(001) rock-salt scandium(III) nitride surface, 11.3 Å slab
functional: DFT (PBE)
ionization potential (IP): 3.56 eV

(11-20) rhombohedral In2CS surface (R3m), 11.5 Å slab
functional: DFT-LDA
ionization potential (IP): 5.05 eV

(110) zinc-blende ZnS surface (F-43m), 5.7 Å slab
functional: PBE+D3(BJ)
ionization potential (IP): 6.01 eV
expt.: ionisation energy 7.5 eV ((110) face, photoemission)

(010) monoclinic Cd3HgTe4 surface (Cm), 6.9 Å slab
functional: DFT-LDA
ionization potential (IP): 5.50 eV

(001) monoclinic ScGaO3 surface (C2/m), 17.6 Å slab
functional: DFT (PBE)
ionization potential (IP): 6.53 eV

(10-10) trigonal LiSbTe2 surface (P-3m1), 14.8 Å slab
functional: DFT (PBE)
ionization potential (IP): 4.91 eV

(110) orthorhombic GaAlP2 surface (Pmc2_1), 10.0 Å slab
functional: DFT (PBEsol)
ionization potential (IP): 5.48 eV

orthorhombic HfZrO4 (hafnium zirconate) (Pmmn), (100) face, 8.9 Å slab
functional: DFT (PBE)
ionization potential (IP): 5.06 eV

CsGaSe3 (P21/c), (010) surface, 6.4 Å film
functional: vdW-DF-cx
ionization potential (IP): 4.11 eV

alpha-tin(II) oxide, two-dimensional structure, 3 ML
functional: DFT-LDA
ionization potential (IP): 4.55 eV
expt.: SnO (P4/nmm): ionisation energy 4.65 eV (film, p-type, measured in air, photoelectron spectroscopy in air)

InP (indium monophosphide), thin film exposing the (110) face, ~10 Å thick, outermost P replaced by As
functional: AM05
ionization potential (IP): 4.83 eV

WS2 (tungsten(IV) sulfide), neutral tungsten monovacancy in a sheet, 36-atom supercell
functional: DFT (PBEsol)
ionization potential (IP): 5.58 eV

trigonal AgAlS2 (silver thioaluminate) (P3m1), (11-20) face, 5.2 Å slab
functional: r2SCAN meta-GGA
ionization potential (IP): 5.63 eV

Zn2PBr (R3m), sheet, 2 layers
functional: PBE+D3(BJ)
remark: doubtful
ionization potential (IP): 4.11 eV

(100) t-zirconium(IV) oxide surface, 10.8 Å slab
functional: DFT (PBEsol)
ionization potential (IP): 5.79 eV

(11-20) rhombohedral Pb3Cd2SeTe4 surface (R-3m), 4.4 Å slab
functional: DFT (PBEsol)
ionization potential (IP): 4.98 eV

InN, (11-20) film, about 7 Å thick
functional: r2SCAN meta-GGA
ionization potential (IP): 5.53 eV

monoclinic ZrSnS4 (P2/m), two-dimensional structure, 2 ML
functional: r2SCAN meta-GGA
ionization potential (IP): 6.91 eV

C (Fd-3m), (111) surface, 8.2 Å film, hydrogen-capped
functional: PBEsol+D3
ionization potential (IP): 3.57 eV

monoclinic W2MoS3Se3 (Cm), two-dimensional structure, 1-layer
functional: r2SCAN+rVV10
remark: doubtful
ionization potential (IP): 5.52 eV

(110) zinc-blende tin monocarbide surface, 5.3 Å layer with hydrogen surface passivation
functional: DFT (PBEsol)
ionization potential (IP): 4.68 eV

(11-20) rhombohedral BAlNP surface (R3m), 7.9 Å slab
functional: HSE06@PBE
ionization potential (IP): 5.62 eV

orthorhombic CdSb (cadmium monoantimonide) (Pbca), (010) face, 4.1 Å slab
functional: r2SCAN meta-GGA
ionization potential (IP): 4.65 eV

MgO, (001) film, about 8 Å thick
functional: HSE06@PBE
ionization potential (IP): 6.53 eV

(10-10) trigonal SiGe5C6 surface (P31m), 9.5 Å slab
functional: HSE06 hybrid DFT
ionization potential (IP): 4.88 eV

(010) monoclinic In6P3Sb2As surface (Cm), 6.5 Å slab
functional: DFT (PBEsol)
ionization potential (IP): 5.02 eV

(11-20) trigonal GaAlN2 surface (P3m1), 9.5 Å slab
functional: DFT (PBE)
ionization potential (IP): 5.79 eV

monoclinic HfTiN2Cl2 (P2_1/m), two-dimensional structure, 2 ML
functional: rev-vdW-DF2
ionization potential (IP): 6.61 eV

monoclinic SiP (silicon monophosphide) (C2/m), two-dimensional structure, 3 ML
functional: rev-vdW-DF2
ionization potential (IP): 5.51 eV

(010) monoclinic In2Ga3P5 surface (Cm), 4.0 Å slab
functional: HSE06@PBE
ionization potential (IP): 5.95 eV

wurtzite InSb (P63mc), (11-20) surface, 4.7 Å film
functional: HSE06 hybrid DFT
ionization potential (IP): 5.40 eV
expt.: InSb (F-43m): ionisation energy 4.8 eV (sum of gap and electron affinity)

(11-20) rhombohedral InGa4P3As2 surface (R3m), 8.0 Å slab
functional: rev-vdW-DF2
ionization potential (IP): 5.18 eV